First-principles data

With r2SCANh, we obtain for tetragonal Ag2 Ca1 O4 (space group I4_1/a) a calculated lowest direct band-gap energy E_dir of 2.208 eV.
With DFT-HSE06, we obtain for trigonal Hg1 S5 Se1 Zn5 (space group P3m1) ([0001] axis strained uniaxially by -0.8%) a photon energy at which the absorption coefficient reaches 10 μm⁻¹ of 4.081 eV, a reflectance R at λ = 589 nm of 17.90 %, an optical constant n at 589 nm of 2.467, an imaginary part of the refractive index at 589 nm of 0.011, an optical constant n at 193 nm of 2.793 and an imaginary part of the refractive index at 193 nm of 1.304.
Calculations on weberite-type Na2NiCrF7 with SevenNet-l3i5+D3(BJ) (machine-learned potential) yield an average volume per atom of 13 Å3/atom. As measured, Na2NiCrF7 (Imma) has a volume of 12.37 Å³/atom (diffraction).
Calculations on hexagonal Ge1 S1 Se1 (space group P6_3mc) with rev-vdW-DF2 yield an average volume per atom of 21 Å3/atom.
Calculations on In2PdAu3Sn3 (space group P3m1) with DFT-r2SCAN yield a crystal density of 10.19 g cm⁻³, an average nearest-neighbor distance of 2.760 angstrom, an a of 4.595 angstrom, a c of 11.44 angstrom and a ⟨d⟩ from the Pd site to its 10 NNs of 3.009 angstrom.
With DFT-r2SCAN, we obtain for tetragonal Co6 Fe1 Sb1 (space group P4/mmm) (remark: doubtful: it includes the strain energy of another functional's geometry) a ΔE_f of 0.1 eV per atom.
Calculations on eta-AuSn4 (space group Ccce) with SevenNet-l3i5 (machine-learned potential) yield an average volume per atom of 26 Å3/atom. Experiment gives AuSn4 (Aea2) a volume of 24.84 Å³/atom (diffraction).
With DFT-HSE06, we obtain for tetragonal Al2 Fe1 Pt1 (space group P4/mmm) a bulk modulus of 206 GPa.
Calculations on tetragonal ordered Cd0.4Hg0.4Zn0.2Se (space group I-4m2) with PET-OMAD-S (machine-learned potential) (remark: without LO-TO splitting) yield a top zone-centre optical mode of 203 cm^-1.
Calculations on monoclinic C5H8Te3 (space group C2/c) (under 2 GPa) with GW (G0W0@r2SCAN) yield a calculated E_g of 1.7 eV.
With DFT-PBEsol, we obtain for rhombohedral B1 Ir1 O3 (space group R-3c) (remark: doubtful: two programs disagree under PBEsol) an imaginary part of the refractive index at 193 nm of 1.290.
Calculations on hexagonal Ni1 Sn8 (space group P-62m) with DFT-PBEsol yield a ΔE_f of -0.1 eV per atom.
With LAK, we obtain for Ge2ZnO3 (space group P21/m) a directionally averaged hole effective mass (harmonic mean) of 0.932 m₀.
Calculations on tetragonal Cu1 Mn2 Ni2 Pd1 (space group P4/mmm) (under 4 GPa) with DFT-HSE06 yield a calculated E_g of 0.0 eV.
With DFT-r2SCAN, we obtain for Mo3Co3Cu (space group R3m) (at 8 GPa) a total magnetic moment per atom of 0.6 μB per atom.
With SevenNet-0 (machine-learned potential), we obtain for monoclinic Fe1 Mn2 Ni6 (space group C2/m) an average volume per atom of 11 Å3/atom.
Calculations on tetragonal As2 Cd1 (space group I4_122) ((110) biaxial strain, ε = +2%) with DFT-r2SCAN yield a calculated E_g of 0.4 eV. Experimentally, unstrained As2 Cd1 (tetragonal, I4122) has a band gap of 1.0 eV.
Calculations on BeCd3S4 (space group I-42m) (-1% uniaxial strain along [110]) with DFT-r2SCAN yield a calculated lowest direct band-gap energy E_dir of 2.121 eV.
With DFT-r2SCAN, we obtain for Sn3Pb3C4Ge2 (space group Pmm2) (-1% uniaxial strain along [100]) a largest Ge–ligand distance in the first coordination shell of 2.698 angstrom and a mean ε_trans of 0.211 %.
With MACE-MPA-0+D3(BJ) (machine-learned potential), we obtain for trigonal ordered Ga0.875Al0.125Te0.375Se0.625 (space group P3m1) ((0001)-plane biaxial strain: +1.5%, cell clamped out of plane) a strain energy of 3.496 meV per atom and a mean in-plane stress (negative in compression) of 1.371 GPa.
With MS2, we obtain for rhombohedral Cu1 Ni2 Sn3 (space group R-3c) (fixed Sn3CuAg2 cell) an average DOS within approximately ±0.4 eV of the Fermi level of 0.617 states/eV per atom.
Calculations on LiBa2RuO6 (space group Fm-3m) with SevenNet-0 (machine-learned potential) yield an average volume per atom of 14 Å3/atom.
Calculations on tetragonal Cr1 Zn1 (space group P4/nmm) (spin-parallel state) with DFT-PBEsol yield a maximum site-projected spin moment of 0.000 μB and an average DOS within approximately ±0.4 eV of the Fermi level of 0.691 states/eV per atom.
With PBEsol+DMFT, we obtain for MoFe4Au (space group F-43m) (+1% biaxial strain in the (001) plane) a long-time d-shell moment in the paramagnet (maximum over sites) of 1.185 μB, a maximum equal-time d-shell moment of 2.088 μB and a mass enhancement factor of 2.795.